ordered In0.5Al0.5P0.75Sb0.25 in No. 8 | WC (remark: doubtful: it includes the strain energy of another functional's geometry) | formation energy -0.28 eV atom⁻¹
Cu4La3Ge4 in No. 217 | r2SCAN | 589 nm reflectivity 58.03 % | index of refraction at 589 nm 2.888 | extinction coefficient at 589 nm 3.522 | index of refraction at 193 nm 1.086 | extinction coefficient at 193 nm 1.958
Pd2W3 in No. 139 | HSE06 | density of electronic states g(E) within roughly 0.2 eV on either side of the Fermi level 0.578 states/eV per atom
Mg2HfTiIr2Zn2 in P-4m2 | r2SCAN | mean atomic volume 15.8 Å3/atom
Hf2NbNi4Ge4 in Immm | r2SCAN | density ρ 10.20 g/cm^3 | mean NN distance 2.455 Å | cell length a 3.888 Å | length of lattice vector b 6.386 Å | cell length c 12.79 Å | average distance from the Nb site to its 6 nearest neighbors 2.711 Å
MgAu2SiSeTe3 in No. 1 | HSE06 | calculated lowest direct bandgap 1.727 eV
ZnNi2RuSc4 in No. 166 | r2SCAN | density of electronic states g(E) within roughly 0.2 eV on either side of the Fermi level 0.562 states/eV per atom
C6H8O2 in No. 15 | LDA | calculated VBM–CBM gap 2.48 eV
PtTiTe4 in No. 10, under 0.5 GPa | LAK | density of electronic states g(E) within roughly 0.2 eV on either side of the Fermi level 0.478 states/eV per atom
Au2Pt9Mn in No. 123, -1.5% isotropic strain within the (100) plane | PBEsol | net spin moment 0.37 Bohr magnetons per atom
CrTi4C2N3 in No. 160 | PET-OMat-S (machine-learned potential) (remark: without LO-TO splitting) | top zone-centre optical mode 681 1/cm
As4SeS2 in No. 166 | r2SCAN+rVV10 | second-order elastic constant C44 24.09 GPa | polycrystalline Poisson's ratio ν (Hill average) 0.252
Nb3P2 in No. 127 | PET-MAD-S 1.6 (machine-learned potential) | formation energy -0.87 eV atom⁻¹
LaSe2 in Pma2 | PET-OMAD-S (machine-learned potential) | mean atomic volume 25.8 Å3/atom
Zn2SnPbS4 in No. 160 | PBEsol | mean atomic volume 19.9 Å3/atom
Si2C3 in No. 12, +2% [100] uniaxial strain | PBEsol | mh* (harmonic average over directions) 0.428 m_0 | strain energy Es 4.715 meV/atom | uniaxial stress (+ tensile, − compressive) 7.570 GPa
Cu2Mo5 in No. 12 | PET-OMat-S (machine-learned potential) | lowest optical phonon frequency at Γ (imaginary shown as negative) -94.66 1/cm
Ti3S5Te in No. 157 | LDA | density of electronic states g(E) within roughly 0.2 eV on either side of the Fermi level 0.271 states/eV per atom
ZnCu2GeSTe3 in No. 39 | PET-MAD-S 1.6 (machine-learned potential) | formation energy -0.28 eV atom⁻¹
ordered MgS0.5Se0.25Te0.25 in No. 123 | WC | electron effective mass m* 0.29 m_0
NiPdPtCr in No. 10 | PBEsol | net spin moment 0.00 Bohr magnetons per atom
CsCl-type MnNi, +1% isotropic strain within the (001) plane | r2SCAN | mean atomic volume 12.6 Å3/atom [measured: unstrained MnNi (Pm-3m): volume = 13.23 Å³/atom (diffraction)]
PdNiLa4N4 in No. 65, +1.2% isotropic strain within the (001) plane | PBEsol+DMFT | largest lasting magnetic moment of any d shell in the paramagnetic regime 0.004 μB | largest instantaneous d-shell moment m_inst 0.776 μB | quasiparticle mass renormalization 1.010
Cs2AlH4F in P4/mmm | PBEsol | formation energy -0.85 eV atom⁻¹
Al2AgS4 in No. 111, +1.5% isotropic strain within the (001) plane | HSE06 | density of electronic states g(E) within roughly 0.2 eV on either side of the Fermi level 0.532 states/eV per atom | strain energy Es 2.821 meV/atom | average in-plane stress (tensile positive) 1.222 GPa
ordered Fe3Ga0.5Al0.5 in No. 123 | rMS-RPBEl | mean atomic volume 12.0 Å3/atom
Mn2CuIO6 in No. 146 | HSE06 | maximum local spin moment 4.143 μB
IrPTe in No. 31 | HSE06 | calculated VBM–CBM gap 0.95 eV
PdNi2Co3FeMn in No. 2 | HSE06 | calculated VBM–CBM gap 0.00 eV
SnHgAg2Te4 in No. 42 | PBEsol | mean atomic volume 32.9 Å3/atom
Na2MgHgF6 in R3, R3 order with 50% unlike pairs | PBEsol | formation energy -2.57 eV atom⁻¹
HfZrSi2As2 in P4mm | OFR2 | density of electronic states g(E) within roughly 0.2 eV on either side of the Fermi level 0.331 states/eV per atom